DFT results

DFT (r2SCAN) gives Y2In2Se (R-3m) an atomic volume of 28.0 Å3/atom.
DFT (r2SCAN) gives N1 Ta1 Zr1 (P4/nmm, No. 129) (face: (0 0 1)) a γ_(001) for the most stable termination of 1.48 J/m2 and a work function Φ of the (001) surface (lowest-energy termination) of 1.98 eV.
r²SCAN+rVV10 predicts that stannite Cu<sub>2</sub>BeSnS<sub>4</sub> has a bulk modulus B<sub>0</sub> of 86 GPa.
hybrid DFT (HSE06) gives Li6Fe2O7 (P-1) (remark: with a line 76% as strong at 199 cm⁻¹) a position of the strongest Raman peak (HSE06) of 728 cm⁻¹.
hybrid DFT (HSE06) predicts that Be1 F4 K2 (Pnma, No. 62) has a computed minimum vertical gap between the valence and conduction bands of 9.62 eV.
r²SCAN+rVV10 predicts that ordered KTe<sub>0.5</sub>Se<sub>1.5</sub> (P2<sub>1</sub>/c, No. 14) has a ΔE<sub>f</sub> of -0.83 eV per atom.
r²SCAN+rVV10 gives Cd3AsI2Cl (Pm) a ΔE<sub>f</sub> of -0.63 eV per atom.
DFT (r2SCAN) predicts that Ru4 Sc1 Sn3 (I4/mmm, No. 139) has a ΔE<sub>f</sub> of -0.38 eV per atom.
DFT (r2SCAN) gives Ag1 Au1 O2 (C2/m, No. 12) (temperature: 300) a highest principal lattice thermal conductivity (LTC) at room temperature from an r2SCAN phonon BTE calculation of 23.27 W/mK, a κ<sub>L</sub> (avg., isotopically pure, 300 K, r2SCAN-BTE) of 10.08 W/mK, a Γ<sub>4ph</sub>/Γ<sub>total</sub> of heat-carrying phonons at room temperature (r2SCAN, BTE) of 21.9 %, a Λ<sub>50</sub> at room temperature (phonon BTE, r2SCAN) of 18.8 nm, a phononic thermal conductivity κ<sub>ph</sub> parallel to the crystallographic a axis at room temperature from the BTE at the r2SCAN level of 1.72 W/mK and a κ<sub>lat</sub>,b (300 K, BTE, r2SCAN) of 23.27 W/mK.
r²SCAN+rVV10 predicts that Ag3 Se4 Ta1 (P-43m, No. 215) has a shear modulus of elasticity of 9 GPa and a modulus of elasticity of 25 GPa.
DFT (r2SCAN) gives Al2 Mn1 (I4/mmm, No. 139) a modulus of elasticity of 147 GPa.
r²SCAN+U gives Cu1 Fe2 Nb3 O12 (P-1, No. 2) a computed band-gap energy of 1.08 eV.
As measured, CaGa2O4 (phase not stated) has a refractive index of 1.751 (at 589 nm, least principal value). r²SCAN0, of the electrons alone, at long wavelengths predicts that CaFe2O4-type CaGa<sub>2</sub>O<sub>4</sub> has a birefringence Δn of 0.034 and a refractive index n of 1.898.
hybrid DFT (HSE06) predicts that LaPN2 (C2/c) has a computed band-gap energy of 1.86 eV.
Measurements on Sr4Ti3O10 (I4/mmm) find an electronic permittivity of 4.7 (powder, infrared reflectivity fit). r²SCANh predicts that n = 3 Ruddlesden–Popper Sr<sub>4</sub>Ti<sub>3</sub>O<sub>10</sub> has a high-frequency dielectric constant of 4.77, a min ω<sub>opt</sub>(Γ) of 58 cm⁻¹ and a top of the phonon spectrum at Γ with the LO–TO correction applied of 764 cm⁻¹.
hybrid DFT (HSE06) predicts that KHgSbS3 (C2/c) has a computed minimum vertical gap between the valence and conduction bands of 2.84 eV and a computed electronic band gap E<sub>g</sub> with SOC included of 2.68 eV.
DFT (r2SCAN) predicts that the (11-22) facet of hexagonal SrAl<sub>2</sub>O<sub>4</sub> (P6<sub>3</sub>, No. 173) (remark: perhaps lowered by a distortion) has a surface energy of 1.53 J/m2.
DFT (r2SCAN) gives the (021) surface of Pd3B (Pnma) a workfunction of 4.76 eV.
DFT (r2SCAN) gives the (10-1) surface of Ca2Y2Al4O11 (Cm) a surface energy of 1.41 J/m2.
DFT (r2SCAN) gives As2 Cr1 Ti1 (P-3m1, No. 164) a ΔE<sub>f</sub> of -0.73 eV per atom.
DFT (r2SCAN) predicts that the (10-14) surface of SrAl2As2O7 (R32) has a surface energy of 0.95 J/m2.
DFT (r2SCAN) predicts that the (100) facet of Cu1 K2 P1 (Cmcm, No. 63) has an ionisation energy of 1.46 eV.
r²SCAN+U predicts that Cr1 Mo1 O7 V1 (P-1, No. 2) has a computed minimum vertical gap between the valence and conduction bands of 2.53 eV.
r²SCAN+rVV10 predicts that CuHgSeI (Pna21) has a ΔE<sub>f</sub> of -0.24 eV per atom.